| Crystal | Space group | System | Method | Result | measured |
|---|---|---|---|---|---|
| KCuO | I4/mmm | - | HSE | calculated VBM–CBM gap 2.90 eV | - |
| bismuth tantalate | P2/c | - | HSE | calculated minimum direct band gap 3.97 eV | BiTaO4 (P-1): band gap 2.77 eV (powder, UV-visible diffuse reflectance) |
| Th2Si(P2O7)3 | P2_1 | - | r²SCAN | net spin moment 0.00 μB/atom | - |
| TaTc2Ge | Fm-3m | - | r²SCAN | net spin moment 0.00 μB/atom | - |
| Tl2SbF5 | P4mm | - | r2SCAN, static, by perturbation theory | static Kurtz–Perry effective NLO coefficient d_KP 2.13 pm/V; maximum static SHG coefficient for parallel polarizations 2.49 pm/V | - |
| Tl2Se3Cl2 | C2 | - | r2SCAN+rVV10 | bulk modulus B_0 18 GPa | - |
| MgB5 | C2/m | - | r²SCAN | crystallographic density D_x 2.26 g/cm^3; E_coh 5.39 eV per atom; N(E_F) 0.118 per eV per atom | - |
| strontium cyanamide | I4/mcm | - | HSE | calculated minimum direct band gap 4.47 eV | - |
| NaPdAs | Cmcm | - | r²SCAN | volume per atom 19.4 Å3/atom | - |
| rubidium tribromide | P2_1 | - | r²SCAN | pressure coefficient of the mean refractive index 93.86 10⁻³ per GPa; largest stress-optical coefficient 307.54 per TPa; largest longitudinal-mode acousto-optic figure of merit 414.33 10⁻¹⁵ s³/kg; maximum n⁷p²/(ρv) for Brillouin scattering 3340.1 10⁻⁹ m² s/kg | - |
| elpasolite Cs2NaBiBr6 | - | - | r2SCAN+rVV10 | crystallographic density D_x 4.46 g/cm^3; energy above the lowest-energy combination of other phases 8 meV atom⁻¹; E_coh 2.97 eV per atom | - |
| rubidium zirconate | Cmc2_1 | - | r²SCAN | electron effective mass for density of states calculations 0.52 m_e; minimum directional electron effective mass 0.52 m_e; effective electron mass m_n* in the direction of largest mass 0.53 m_e; CB to CB+1 separation ΔE at the CBM k-point 1.75 eV; DOS effective mass m_d* for holes 14.35 m_e; smallest principal effective mass of holes 18.61 m_e | - |
| CsWO3F | Cm | - | r²SCAN | crystallographic density D_x 6.34 g/cm^3; E_coh 5.61 eV per atom | - |
| γ-tellurium dioxide | P2_12_12_1 | - | r²SCAN | crystallographic density D_x 5.57 g/cm^3; energy above the lowest-energy combination of other phases -64 meV atom⁻¹; E_coh 3.71 eV per atom | TeO2 (P41212): cohesive energy 3.57 eV per atom (heats of formation); TeO2 (phase not stated): density 5.91 g/cm³ (one of two forms listed, form not named) |
| Sb2As2Se5I2 | P2 | - | HSE | calculated minimum direct band gap 1.54 eV | - |
| tetragonal CsAuCl3 perovskite | I4/mmm | - | r2SCAN+rVV10 | calculated Kane energy E_P of the lowest direct interband transition 3.07 eV | - |
| ScSBr | P4_2/mmc | - | r2SCAN with independent particles and HSE06's gap, at 589 nm | refractive-index anisotropy Δn at 589 nm (when below the direct energy gap) 0.187; refractive index at 589 nm (for photon energies below the direct gap) 2.44 | - |
| Ce2RuN4 | I4/mmm | - | r²SCAN | volume per atom 13.7 Å3/atom | - |
| Sr2PdC3 | P-3m1 | - | r²SCAN | ΔE_f -0.26 eV per atom | - |
| Y2MgCu2 | Cmmm | - | r²SCAN | net spin moment 0.00 μB/atom | - |
| spinel HgAl2S4 | - | - | r²SCAN | crystallographic density D_x 4.63 g/cm^3; energy above the lowest-energy combination of other phases 19 meV atom⁻¹; E_coh 3.75 eV per atom | density 4.68 g/cm³ (spinel, metastable high-pressure phase, X-ray density) |
| LuAlC | Cmcm | - | r²SCAN | net spin moment 0.00 μB/atom | - |
| Mo2PdAl2B2 | Cmmm | - | GGA-PBEsol | net spin moment 0.00 μB/atom | - |
| Sr2BiAlO6 | R-3 | - | rev-vdW-DF2 | crystallographic density D_x 6.61 g/cm^3; energy above the lowest-energy combination of other phases 17 meV atom⁻¹ | - |
| Sb16O21 | P-43m | no spin | r²SCAN | volume per atom 20.0 Å3/atom | - |
| Tl3TmU5O18 | P-1 | temperature: 300 | Boltzmann equation in r2SCAN | r2SCAN direction-averaged lattice thermal conductivity κ_L at 300 K 3.05 W/m-K; lattice thermal conductivity along the least conductive direction at 300 K (BTE, r2SCAN) 2.82 W/m-K; highest-to-lowest directional ratio of lattice thermal conductivity κ_l at 300 K obtained by solving the BTE with r2SCAN force constants 1.23; mode-averaged phonon linewidth normalized by frequency at 300 K with the r2SCAN meta-GGA 3.4 % | - |
| Lu2BN | Cmcm | - | GGA-PBE | crystallographic density D_x 10.80 g/cm^3; energy above the lowest-energy combination of other phases 90 meV atom⁻¹; E_coh 6.01 eV per atom; N(E_F) 0.33 per eV per atom | - |
| GeP2 | Cmc21 | - | r²SCAN | crystallographic density D_x 3.15 g/cm^3; E_coh 3.56 eV per atom | - |
| CsPdTlSb2 | Cmcm | - | HSE | calculated minimum direct band gap 0.81 eV | - |
| YMgCd2 | Fm-3m | - | phonons alone in PBEsol, at 300 K | electron mean free path λ (300 K) 13.3 nm | - |
| cesium molybdate | Pnma | - | r²SCAN | ΔE_f -2.26 eV per atom | formation enthalpy -1515 kJ/mol (powder, 298.15 K, solution calorimetry in CsOH solution) |
| titanium oxyfluoride | I4cm | - | r²SCAN | ΔE_f -3.48 eV per atom | - |